| formula | symmetry | case | measured | functional | result |
|---|---|---|---|---|---|
| Co4Al5Si | C2/m | - | - | DFT (r2SCAN) | calculated band gap 0.00 eV |
| (101)-oriented Li2PbGeS4 surface | I-42m | - | - | DFT (r2SCAN) | surface energy 0.34 J/m² |
| (110)-oriented MnRu2Al3 surface | P4/mmm | - | - | DFT (r2SCAN) | surface energy 2.12 J/m² |
| C12H7O3F | P-1 | - | volume 9.89 Å³/atom (170 K, diffraction) | HSE06+D3 | volume 10.0 Å³ per atom |
| MgCuAs | P4/nmm | - | - | DFT (r2SCAN) | mass that the first step takes up as S 14.8 % |
| 3R-cuprous chromite | - | - | - | r²SCAN+U+rVV10 | shear modulus 56 GPa; Young's modulus 153 GPa |
| Co2PS3 | P2_1 | - | - | DFT (r2SCAN) | largest atomic moment 0.89 μB; magnetisation 0.14 T; size of the spin polarisation at Fermi level 100 %; lead of parallel spins over the best other order 15 meV per magnetic atom |
| CaIr3B2 | P6/mmm | - | - | DFT (r2SCAN) | density 13.32 g/cm³; energy above competing phases 10 meV/atom; cohesive energy 6.62 eV/atom; states at Fermi level 0.16 per eV per atom |
| Sr2TeF2 | P-3m1 | gap: HSE06, wavelength: 589, thickness: 500 | - | DFT (r2SCAN) | calculated Kane energy of the transition across the least direct gap 0.19 eV |
| CdGa4P4S | R3m | - | - | DFT (r2SCAN) | bulk modulus 81 GPa |
| (102)-oriented CePd2Al2 surface | P4/nmm | - | - | DFT (r2SCAN) | work function 4.05 eV |
| Sr3SnI2 | Immm | - | - | DFT (r2SCAN) | formation energy -1.34 eV per atom |